Calculated properties

When InAsS3Se in P1 is calculated with hybrid DFT (HSE06), the V/N is 27.8 A^3/atom.

When UIn in P4/mmm is calculated with hybrid DFT (HSE06) (remark: doubtful: it relaxed to a cell whose proportions differ from the given one's by over 8%), the enthalpy of formation is -0.10 eV atom⁻¹.

We ran DFT (r2SCAN) on FeV2Si2 in P4/mbm and found that its DOS near E_F (about ±0.2 eV) is 0.786 states/eV per atom, its near-E_F spin polarization is 17.41 % and its largest local spin magnetic moment μ_spin is 2.261 μ_B.

When YSc2GaN4 in Pmmm is calculated with DFT (r2SCAN) (remark: doubtful), the CBM effective mass is 0.29 m_e.

When BaYMn4P4 in P4/mmm (at 6 GPa) is calculated with DFT-PBEsol, the dilatation ΔV/V is -4.667 %.

We ran PET-OMat-S (machine-learned potential) on Zr8Co4SnSb3 in Cm and found that its bulk modulus K is 112 GPa.

We ran DFT (r2SCAN) on Heusler HfCo2Sn in Fm-3m and found that its magnetization M is 0.50 μB per atom. Experiment gives it a saturation moment per atom of 0.5025 μB (polycrystal, SQUID magnetometry).

We ran DFT-PBEsol on Fe7SnAl4 in P-3m1 and found that its unit cell dimension a is 4.083 Å, its c-axis lattice parameter is 10.32 Å, its crystallographic density D_x is 6.880 g/cm^3 and its mean nearest-neighbour (NN) spacing is 2.427 Å.

When Y3AlTe6 in R-3 is calculated with DFT (r2SCAN), the m_h* (harmonic average over directions) is 0.285 m_e.

We ran GAM on Sc5SeP4 in R-3m (remark: doubtful: it includes the strain energy of another functional's geometry) and found that its enthalpy of formation is -0.99 eV atom⁻¹.

We ran DFT-PBEsol on BaSiP2O8 in C2/m (remark: doubtful) and found that its m_h* (harmonic average over directions) is 2.094 m_e.

We ran PBEsol+DMFT on CoAl2 in Fddd and found that its max. long-lived d moment (PM state) is 0.151 μ_B, its largest instantaneous d-shell moment m_inst is 1.321 μ_B and its ratio of the quasiparticle effective mass to the band mass is 1.250.

When Fe2PtPdNi4 in P4/mmm is calculated with DFT (LDA), the V/N is 11.5 A^3/atom.

When Cs2CdS2 in Ibam is calculated with SevenNet-0+D3(BJ) (machine-learned potential), the bulk modulus K is 21 GPa.

When Ba5ZnCd5 in Amm2 (biaxial ε_∥ = +1%, (001) plane) is calculated with DFT (r2SCAN), the V/N is 35.9 A^3/atom.

We ran DFT (r2SCAN) on LiMgLa2Ru2Si4 in C222 (biaxial ε_∥ = +3%, (001) plane) and found that its d_max from Mg to its first coordination shell is 2.560 Å and its ε_⊥ (normal to the (001) plane) is -2.237 %.

We ran DFT-PBEsol on Ni5In2 in Cccm (+1.5% biaxial strain in the (001) plane) and found that its V/N is 13.3 A^3/atom.

We ran SG4 on LaZrN2 in R-3m (biaxial ε_∥ = +2.25%, (0001) plane) and found that its computed electronic band gap is 0.00 eV.

We ran evGW0@PBEsol on AlSiTe3 in C2/m and found that its computed electronic band gap is 1.71 eV.

When SrLi2SiTe4 in I222 is calculated with hybrid DFT (HSE06), the enthalpy of formation is -0.98 eV atom⁻¹.

When RuPd3Ge2Si2 in P4mm is calculated with DFT (r2SCAN) (remark: doubtful: it includes the strain energy of another functional's geometry), the enthalpy of formation is -0.39 eV atom⁻¹.

We ran WC on ScMn2B6 in Immm (non-spin-polarized) (remark: doubtful: it includes the strain energy of another functional's geometry) and found that its E − E_FM (FM-initialized reference) is -16.95 meV per Mn atom.

When K2MoOCl5 in I4mm is calculated with DFT-PBEsol, the m_h* (harmonic average over directions) is 1.974 m_e and the largest local spin magnetic moment μ_spin is 0.810 μ_B.

When Li5HF4 in C2/m is calculated with DFT-PBEsol, the CBM effective mass is 1.32 m_e.

We ran DFT (r2SCAN) on Bi3RuTi2O9 in C2/m and found that its V/N is 12.8 A^3/atom.

We ran r2SCAN+SOC on Ti2Sn in P63/mmc (+1.2% shear strain between [1-100] and [0001]) (remark: doubtful: the average over energy may be far from the value at the Fermi level itself, and can even change the other way) and found that its DOS near E_F (about ±0.2 eV) is 0.474 states/eV per atom.

When Nb2SSe3 in P3m1 is calculated with GFN1-xTB (tight binding), the V/N is 17.2 A^3/atom.

When Li8ZrSnO8 in Amm2 is calculated with hybrid DFT (HSE06), the V/N is 10.5 A^3/atom.

We ran DFT (r2SCAN) on Mg3Hg3Se4Te2 in P3m1 and found that its C44 is 12.13 GPa, its isotropic Poisson ratio (VRH) is 0.358, its polycrystalline longitudinal elastic wave velocity v_l is 3.334 km s⁻¹, its S-wave velocity of the polycrystalline material is 1.569 km s⁻¹ and its Debye temperature from elastic wave velocities is 168.9 K.

We ran hybrid DFT (HSE06) on Sn2GeCuSe4 in Pm (remark: doubtful: it includes the strain energy of another functional's geometry) and found that its enthalpy of formation is -0.27 eV atom⁻¹.

When LiSc2BiO6 in R3 (-2.25% biaxial strain in the (0001) plane, other dimensions held) is calculated with DFT-PBEsol, the average in-plane normal stress (+ tensile, − compressive) is -7.766 GPa.

When LiCuSO4 in I-4 is calculated with TASK, the CBM effective mass is 0.62 m_e.